PET-MAD-S 1.6 (machine-learned potential) run on tetragonal Al2InScN4 (P4/mmm) finished: Voigt–Reuss–Hill shear modulus = 162.5 GPa, modulus of elasticity (Hill average) = 390.7 GPa, elastic stiffness constant C11 = 375.5 GPa, elastic stiffness constant C12 = 144.8 GPa, elastic stiffness constant C13 = 138.2 GPa, elastic stiffness constant C33 = 374.1 GPa
r²SCAN run on orthorhombic Pt3TiHf4 (Cmmm) finished: E_form = -0.80 eV atom⁻¹
HSE06 run on Ca4SbBr5 (C2/m), -1.5% uniaxial strain along [010] finished: cell volume per atom = 34.0 Å^3/atom
r²SCAN run on trigonal Mg2HgS2Te (P3m1), uniaxial strain ∥ [0001]: -0.5% finished: elastic strain energy = 0.138 meV/atom, uniaxial stress (tension positive) = -0.309 GPa
r2SCAN+D3(BJ) run on trigonal Nb3TiS4Se4 (P3m1) finished: density = 5.089 g/cc, average nearest-neighbor distance ⟨dNN⟩ = 2.507 angstrom, lattice parameter a = 3.404 angstrom, unit cell dimension c = 25.07 angstrom, ⟨dNN⟩ (Nb site, 6-fold coordination) = 2.541 angstrom
PBEsol run on trigonal BiBaPO6 (P312) finished: elastic stiffness constant C33 = 121.0 GPa, elastic stiffness constant C44 = 35.45 GPa, polycrystalline Poisson's ratio ν (Hill average) = 0.320, aggregate compressional wave velocity VP = 5.082 km/s, polycrystalline transverse sound velocity = 2.615 km/s, Debye characteristic temperature from elastic data = 357.3 K
r²SCAN run on InS (Pnnm), +1.5% uniaxial strain along [001], other dimensions held finished: me* = 0.40 m0 [lab value: unstrained InS (orthorhombic, Pnnm): electron mass 0.4 m_e]
HSE06 run on monoclinic Zn2Ge3O8 (C2/m) finished: calculated minimum vertical band gap = 4.255 eV
LDA run on trigonal GePbC (P-3m1) finished: DOS near EF (about ±0.2 eV) = 0.179 states/eV per atom
r²SCAN run on tetragonal CuV5Si2 (P-4m2) finished: cell volume per atom = 12.7 Å^3/atom
HSE06 run on monoclinic VTiHf4N4 (Cm) finished: DOS near EF (about ±0.2 eV) = 0.336 states/eV per atom
r²SCAN run on tetragonal InSc2YN (P4/mmm), ε_biax = +1.5% in the (100) plane finished: cell volume per atom = 19.8 Å^3/atom
HSE06 run on orthorhombic Th4N2Bi2SO (C222) finished: calculated bandgap energy = 0.67 eV
PET-MAD-S 1.6 (machine-learned potential) run on Hf4NbN4 (I4/m) (remark: without LO-TO splitting) finished: top zone-centre optical mode = 534 cm^-1
PBEsol run on cubic IrRe3 (Pm-3m) finished: elastic stiffness constant C44 = 293.8 GPa, polycrystalline Poisson's ratio ν (Hill average) = 0.267, aggregate compressional wave velocity VP = 5.704 km/s, polycrystalline transverse sound velocity = 3.215 km/s, Debye characteristic temperature from elastic data = 437.8 K
LDA run on monoclinic TiRb2Br4I2 (C2/m) finished: cell volume per atom = 30.6 Å^3/atom
r2SCAN+rVV10 run on tetragonal PbAgSeBr (P4/nmm) finished: DOS near EF (about ±0.2 eV) = 0.163 states/eV per atom
PBEsol run on monoclinic LiNaK4B2P4 (Cm) finished: E_form = -0.38 eV atom⁻¹
DD-RSH-CAM run on orthorhombic MgAg2Cl2Br2 (Cmmm) finished: calculated bandgap energy = 3.75 eV
PET-OMAD-S+D3(BJ) (machine-learned potential) run on monoclinic S (P21/c), ε_biax = +1% in the (010) plane (remark: doubtful: it relaxed to a cell whose proportions differ from the given one's by over 8%) finished: cell volume per atom = 21.0 Å^3/atom [lab value: unstrained S (P21/c): volume 26.50 Å³/atom (diffraction)]
LDA run on cubic RuCaSrH6 (F-43m) (remark: doubtful) finished: orientationally averaged effective hole mass (harmonic average) = 8.570 m0
LDA run on ZrPdGe (P-6m2) finished: DOS near EF (about ±0.2 eV) = 0.464 states/eV per atom, Fermi-surface average of vF = 4.496 10⁵ m/s
r²SCAN run on Pb2STe (C2/m) finished: polycrystalline transverse sound velocity = 1.819 km/s, Debye characteristic temperature from elastic data = 192.9 K
PBEsol+SOC run on hexagonal Fe5Si (P-62m) finished: magnetic moment per atom = 0.73 μB per atom
HSE06 run on monoclinic FeCrNa6Si2C2O14 (Pm) (remark: not the ground state) finished: lattice parameter a = 5.215 angstrom, b lattice parameter = 6.552 angstrom, unit cell dimension c = 8.832 angstrom, density = 3.028 g/cc, average nearest-neighbor distance ⟨dNN⟩ = 1.693 angstrom, interaxial angle β in the conventional cell = 91.65 degrees
HSE06 run on rhombohedral Pd3Sc4 (R-3m) finished: cell volume per atom = 19.8 Å^3/atom
BEEF-vdW run on CaHgGa6 (P4/mmm), at 5 GPa finished: cell volume per atom = 20.5 Å^3/atom
LDA run on monoclinic CaSe2 (C2/c) finished: calculated minimum vertical band gap = 0.480 eV
SG4 run on rhombohedral TaTi3C2N2 (R-3m), ε_biax = +0.75% in the (10-10) plane finished: DOS near EF (about ±0.2 eV) = 0.351 states/eV per atom
PET-OMat-S (machine-learned potential) run on tetragonal Al4PdGd2Si2 (I4/mmm) finished: cell volume per atom = 19.2 Å^3/atom
LDA run on monoclinic HgAg2SiSTe3 (Cm) finished: me* = 0.11 m0
r²SCAN run on In3GaAl4SbAs7 (Pm), +3.6% biaxial strain in the (100) plane finished: calculated bandgap energy = 0.36 eV